Computed values

PbSn(AsO4)2 (space group C2/m)
functional: DFT (r2SCAN)
net magnetization: 0.00 μB/atom

CsPaO3 (space group Pm-3m)
functional: hybrid DFT (HSE06)
calculated min. direct gap: 4.93 eV

BaTiOF4 (space group C2)
functional: DFT (r2SCAN)
atomic volume: 14.2 Å3/atom
expt.: BaTiOF4 (Pbcm): volume 14.02 Å³/atom (diffraction)

AgSnF5 (space group I-4)
functional: r2SCAN+rVV10
calculated EP at the smallest direct gap: 0.06 eV

PrAcO2Te (space group Pmmn)
functional: DFT (r2SCAN)
ρ: 7.52 g cm⁻³
energy above the lowest-energy combination of other phases: 7 meV per atom

SrPbTi2O6 (space group Pmc2_1)
functional: DFT (r2SCAN)
calculated band gap Eg: 2.68 eV
expt.: Pb0.5Sr0.5TiO3 (alloy): optical gap 3.55 eV (film)

Ca4Bi2Te3I2 (space group P-3m1)
functional: HSE06 with spin-orbit coupling
HSE06 band gap including spin–orbit coupling: 0.20 eV
topological bandgap Eg,topo (HSE06): 0.20 eV

Li3Ni4FeO8 (space group I4/mmm)
functional: r2SCAN+U
ρ: 5.28 g cm⁻³
energy above the lowest-energy combination of other phases: 51 meV per atom
total DOS at the Fermi energy: 0.13 per eV per atom

TlI (space group Cmcm)
functional: r2SCAN+rVV10
net magnetization: 0.00 μB/atom

Ta3SeI4Br3 (space group P3m1)
functional: r2SCAN+rVV10
ρ: 7.16 g cm⁻³
energy above the lowest-energy combination of other phases: -6 meV per atom
cohesive energy Ec: 4.27 eV atom⁻¹

Ca3GeS4 (space group R3m)
functional: r2SCAN+rVV10
enthalpy of formation: -1.93 eV atom⁻¹

MgCdSn2P4 (space group P222_1)
functional: DFT (r2SCAN)
enthalpy of formation: -0.30 eV atom⁻¹